Computed values

compound & symmetry & lab value & theory & remark & result \\
\hline
Co₂BiAgF₈ & Cmmm & - & r²SCAN+U & - & slope of E_g versus pressure -19.5 meV/GPa; calculated band-gap deformation potential dE_g/d ln V 1.67 eV; calculated direct-gap volume deformation potential a_V 1.69 eV; logarithmic volume derivative of the magnetic moment 0.02; K 85.6 GPa \\
GeSbF5 & P1 & - & r²SCAN+rVV10 & - & slope of E_g versus pressure 15.6 meV/GPa; calculated band-gap deformation potential dE_g/d ln V -0.25 eV; calculated direct-gap volume deformation potential a_V -0.25 eV; K 16.3 GPa \\
ZrCu₂Se₂S & C2/m & - & r2SCAN meta-GGA & - & slope of E_g versus pressure -43.0 meV/GPa; calculated band-gap deformation potential dE_g/d ln V 2.16 eV; calculated direct-gap volume deformation potential a_V 0.69 eV; K 50.3 GPa \\
Ag₃As₂O₈ & P2₁/c & - & r2SCAN meta-GGA & - & slope of E_g versus pressure 25.1 meV/GPa; calculated band-gap deformation potential dE_g/d ln V -1.85 eV; calculated direct-gap volume deformation potential a_V -1.62 eV; logarithmic volume derivative of the magnetic moment 0.13; K 73.6 GPa \\
AlCuSrTe₃ & P2₁/m & - & r²SCAN+rVV10 & - & slope of E_g versus pressure 0.9 meV/GPa; calculated band-gap deformation potential dE_g/d ln V -0.04 eV; calculated direct-gap volume deformation potential a_V -0.39 eV; K 43.1 GPa \\
MoTmO₄F & P2₁/c & - & r2SCAN meta-GGA & 4f levels left out & slope of E_g versus pressure 4.4 meV/GPa; calculated band-gap deformation potential dE_g/d ln V -0.44 eV; calculated direct-gap volume deformation potential a_V -0.36 eV; K 99.6 GPa \\
IrSnSr₂O₆ & P2₁/c & - & r2SCAN meta-GGA & - & slope of E_g versus pressure -5.0 meV/GPa; calculated band-gap deformation potential dE_g/d ln V 0.87 eV; calculated direct-gap volume deformation potential a_V 0.74 eV; logarithmic volume derivative of the magnetic moment 0.47; K 173 GPa \\
AlZnIrTi & F-43m & - & r2SCAN meta-GGA & - & slope of E_g versus pressure 8.3 meV/GPa; calculated band-gap deformation potential dE_g/d ln V -1.53 eV; calculated direct-gap volume deformation potential a_V -1.74 eV; K 185 GPa \\
Ce2O3 & Ia-3 & Ce2O3 (P-3m1): bulk modulus 111 GPa (powder, high-pressure X-ray diffraction) & r²SCAN+U & - & slope of E_g versus pressure -31.9 meV/GPa; calculated band-gap deformation potential dE_g/d ln V 3.89 eV; calculated direct-gap volume deformation potential a_V 3.85 eV; logarithmic volume derivative of the magnetic moment 0.06; K 122 GPa \\
RbLi₂B₃H₁₂ & P6₂22 & - & r2SCAN meta-GGA & - & slope of E_g versus pressure 121 meV/GPa; calculated band-gap deformation potential dE_g/d ln V -2.06 eV; calculated direct-gap volume deformation potential a_V -2.06 eV; K 17.0 GPa \\
Rb2KVF6 & C2/m & - & r²SCAN+U & - & slope of E_g versus pressure -10.7 meV/GPa; calculated band-gap deformation potential dE_g/d ln V 0.44 eV; calculated direct-gap volume deformation potential a_V 0.34 eV; logarithmic volume derivative of the magnetic moment 0.02; K 41.1 GPa \\
Bi₂Pt₄Hf₃Sb₂ & I-42m & - & r2SCAN meta-GGA & - & slope of E_g versus pressure 26.6 meV/GPa; calculated band-gap deformation potential dE_g/d ln V -3.20 eV; calculated direct-gap volume deformation potential a_V -5.12 eV; K 120 GPa \\